First-principles data

1. Tl3Bi2CrSe6 (space group C2/m): r2SCAN+rVV10 cell volume per atom 27 Å^3/atom
2. C$_{20}$H$_{8}$S$_{2}$ (space group P2$_{1}$/c, monoclinic): r2SCAN+rVV10 cell volume per atom 10 Å^3/atom; vs measured: volume 10.75 Å³/atom (173 K, diffraction)